Calculated properties

Compound, Space group, System, Functional, Remark, Result, experiment
hexagonal CK₆Se, P6̄m2, -, r2SCAN meta-GGA, doubtful: it includes the strain energy of another functional's geometry, formation energy 0.18 eV/atom, -
α-Ga, -, +2% [010] uniaxial strain, DFT (PBEsol), -, lattice constant a 4.517 Å; lattice constant c 4.466 Å; density 5.897 g/cm³; mean distance to the nearest neighbour 2.514 Å; shortest distance from Ga to its first shell of neighbours 2.514 Å; longest distance from Ga to its first shell of neighbours 2.792 Å, "Ga (Cmce): a = 4.523, b = 7.661, c = 4.524 Å (diffraction, on the paper's own axes); unstrained Ga (orthorhombic, Cmce): density = 5.904 g/cm³ (302.8 K, solid)"
trigonal Ba₂O₉SrZr₃, P3̄m1, -, DFT (PBE), -, volume 15.0 Å³/atom, -
RuNi3Si4, R3, -, r2SCAN meta-GGA, -, formation energy -0.50 eV/atom, -
cubic GeMn₃, Pm3̄m, -, r2SCAN meta-GGA, -, magnetic moment 1.79 μB/atom, "GeMn3 (D0_22, I4/mmm): saturation moment per atom = 0.23 μB (298 K, composition Mn3.4Ge)"
tetragonal MgO₄SrV, I4mm, -, DFT (PBE), -, volume 12.2 Å³/atom, -
rhombohedral CaFNSr, R3m, "(0001) biaxial strain, ε = -0.5%", vdW-DF-cx, -, volume 16.9 Å³/atom, -
tetragonal BaTiO3, P4mm, -, HSE06 hybrid DFT, -, calculated smallest direct gap 3.805 eV, "smallest direct gap = 3.05 eV (tetragonal, single crystal, 298 K, from k^2 extrapolation, optical absorption edge)"
MgCd4S5, I-4, -, PET-MAD-S 1.6 (machine-learned potential), -, bulk modulus 60 GPa, -
tetragonal InMn₂Y₂, P4/mbm, -, DFT (PBE), -, lattice constant a 7.356 Å; lattice constant c 4.071 Å, -
trigonal ordered GaSe₀.₅S₀.₅, P3m1, +1% [11̄00] uniaxial strain, PBE+D3(BJ), -, mean transverse strain -0.232 %, -
orthorhombic GeHfO₈Zr₂, Amm2, -, r2SCAN meta-GGA, -, formation energy -3.19 eV/atom, -
ZrN, P63/mmc, -, optB88-vdW, doubtful, mean Fermi velocity 4.598 10⁵ m/s, -
trigonal HfSSe₃Sn, P3m1, -, SevenNet-l3i5+D3(BJ) (machine-learned potential), -, shear modulus (Hill average) 18.88 GPa; Young's modulus (Hill average) 48.35 GPa; elastic constant C11 104.5 GPa; elastic constant C12 37.79 GPa; elastic constant C13 16.25 GPa; elastic constant C33 35.64 GPa, -
HfSeTe, C2/m, -0.5% uniaxial strain along [010], PBE+D3(BJ), -, lattice constant a 14.26 Å; lattice constant b 3.787 Å; lattice constant c 6.594 Å; density 7.984 g/cm³; mean distance to the nearest neighbour 2.731 Å; shortest distance from Te to its first shell of neighbours 2.884 Å, -
rutile GeO2, P42/mnm, at 12 GPa, PET-MAD-S 1.6 (machine-learned potential), without LO-TO splitting, highest zone-center phonon 903 cm-1, "GeO2 (rutile, P42/mnm) at ambient pressure: highest zone-centre phonon = 870 cm⁻¹ (single crystal, nonpolarized backscattering Raman)"